Computed values

1. Sn2ZrSiO6 in R3: HSE06 calculated band-gap energy 2.88 eV
2. CsK2Br3 in Immm: HSE06 calculated band-gap energy 5.51 eV
3. Ta5W in Cmmm, No. 65: r²SCAN-L calculated band-gap energy 0.00 eV
4. H4Si in I-43m, No. 217: DD-RSH-CAM calculated band-gap energy 10.69 eV
5. Sr4SbTe2Cl in I4/mmm, +1.2% biaxial strain in the (100) plane: TM calculated band-gap energy 1.12 eV
6. cubic perovskite Cl3CsMg: HSE06 calculated band-gap energy 5.51 eV; vs expt.: Cl3CsMg (P63/mmc): band gap 8.5 eV
7. Co3Fe2Ga2Rh in Fmmm, No. 69: HISS calculated band-gap energy 0.00 eV
8. CaCdZn3Se5 in Imm2: PBEsol+U calculated band-gap energy 1.22 eV
9. Al2NiPdTa2 in C2/m, No. 12: HSE06 calculated band-gap energy 0.00 eV
10. CdS2SeZn2 in I-4m2, No. 119: PBEsol calculated band-gap energy 1.24 eV
11. ZnTe in F-43m, at 4 GPa: GLLB-SC calculated band-gap energy 2.39 eV; vs expt.: ZnTe (F-43m) at ambient pressure: band gap 2.26 eV (298 K)
12. Mo3Se6TaTe2 in P2/m, No. 10: HSE06 calculated band-gap energy 0.00 eV
13. HfThCl8 in I-4m2, +1.5% biaxial strain in the (110) plane: GAM calculated band-gap energy 3.20 eV
14. CaINSr in R-3m, No. 166: DD-r²SCANH calculated band-gap energy 3.80 eV
15. AlBaGa2Zn in I-4m2, No. 119: HSE03+SOC calculated band-gap energy 0.00 eV
16. Hf2S2Se4Ti in P-3m1, No. 164: rVV10 calculated band-gap energy 0.00 eV